{"formula": "ordered Hf0.875Ti0.125O2", "sg": "No. 1", "case": "nonmagnetic calculation", "xc": "r2SCAN0", "mean atomic volume [A^3/atom]": 11.2}
{"formula": "Rh3BiH", "sg": "Pm-3m", "xc": "r2SCAN", "mean atomic volume [A^3/atom]": 13.2}
{"formula": "Al9Sr5", "sg": "No. 166", "xc": "r2SCAN", "mean atomic volume [A^3/atom]": 25.2, "expt.": "volume = 25.47 Å³/atom (diffraction)"}
{"formula": "In3Pt2", "sg": "No. 164", "xc": "r2SCAN", "mean atomic volume [A^3/atom]": 20.1}
{"formula": "PbSrO2", "sg": "No. 59", "xc": "r2SCAN+rVV10", "mean atomic volume [A^3/atom]": 20.8}
{"formula": "Cr2Mg", "sg": "No. 227", "case": "nonmagnetic calculation", "xc": "r2SCAN", "mean atomic volume [A^3/atom]": 13.9}
{"formula": "α-AgMgSb", "xc": "r2SCANh", "mean atomic volume [A^3/atom]": 22.3, "expt.": "volume = 22.27 Å³/atom (diffraction)"}
{"formula": "ZnCa4Se5", "sg": "No. 160", "xc": "r2SCAN+rVV10", "mean atomic volume [A^3/atom]": 32.1}
{"formula": "InAgBa2O4", "sg": "No. 123", "xc": "r2SCAN", "mean atomic volume [A^3/atom]": 18.6}
{"formula": "SmTaO4", "sg": "P2/c", "xc": "r2SCAN", "mean atomic volume [A^3/atom]": 12.8}
{"formula": "Ni4KSb2", "sg": "No. 166", "xc": "r2SCAN", "mean atomic volume [A^3/atom]": 19.0}
{"formula": "GaAlTe3", "sg": "Cc", "xc": "r2SCAN+rVV10", "mean atomic volume [A^3/atom]": 31.5}
{"formula": "DyLiO2", "sg": "No. 62", "xc": "r2SCAN", "mean atomic volume [A^3/atom]": 12.4, "expt.": "DyLiO2 (P21/c): volume = 13.18 Å³/atom (diffraction)"}
{"formula": "zinc-blende GaSb", "sg": "No. 216", "xc": "HSEsol", "mean atomic volume [A^3/atom]": 28.1}
{"formula": "NiB", "sg": "No. 63", "xc": "r2SCAN+rVV10", "mean atomic volume [A^3/atom]": 7.8, "expt.": "volume = 8.02 Å³/atom (diffraction)"}
{"formula": "Ti3Ge", "sg": "I-4", "xc": "r2SCAN", "mean atomic volume [A^3/atom]": 16.7}